According to r2SCAN+rVV10, ZrNi4In (space group F-43m) has an atomic volume of 13.4 A^3/atom.

According to r2SCAN+SOC, TiRh7 (space group Fm-3m) has a DOS within ~0.2 eV of E_F of 0.846 states/eV per atom.

According to hybrid DFT (HSE06), NbCo2Zn (space group Fm-3m) (+2.4% biaxial strain in the (001) plane, other dimensions held) (remark: doubtful) has an energy relative to the unstrained structure of 15.61 meV atom⁻¹ and a mean biaxial stress (tension positive) of 7.134 GPa.

According to DFT (r2SCAN), ScSn2NbO6 (space group Amm2) has an atomic volume of 14.0 A^3/atom.

According to DFT (r2SCAN), Sc2SeS (space group R-3m) has an atomic volume of 19.0 A^3/atom.

At the DFT (LDA) level, Cs2AsF5 (space group I4mm) shows a static dielectric constant κ of 6.2.

According to HSE03, Zr3Ti6CN2 (space group C2/m) has an atomic volume of 15.2 A^3/atom.

At the DFT-PBEsol level, Pd3InC (space group Pm-3m) shows a formation energy per atom of -0.03 eV atom⁻¹.

At the DFT (LDA) level, CaCoMnGe2 (space group I-4m2) shows a net magnetization of 0.44 Bohr magnetons per atom.

At the SevenNet-0 (machine-learned potential) level, CuAl4InO8 (space group R3m) shows an atomic volume of 10.4 A^3/atom.

According to DFT (r2SCAN), InAl3Ga3P4Sb3 (space group Cm) (-3% biaxial strain in the (001) plane) has an atomic volume of 23.6 A^3/atom.

At the GW (G₀W₀@HSE06) level, Ag2ZnSnSe3S (space group Cm) shows a calculated bandgap energy of 0.97 eV.

At the BEEF-vdW level, TaB3 (space group C2/m) shows a formation energy per atom of -0.43 eV atom⁻¹.

According to DFT (r2SCAN), MgNiAgIn (space group F-43m) has an atomic volume of 16.5 A^3/atom.

According to hybrid DFT (HSE06), Zn4STe3 (space group C2/m) has a calculated bandgap energy of 0.00 eV.

According to PET-MAD-S 1.6 (machine-learned potential), CaTiN2 (space group P4/nmm) has an atomic volume of 13.5 A^3/atom. Experimentally, CaTiN2 (Pmmn) has a volume of 13.41 Å³/atom (293 K, diffraction).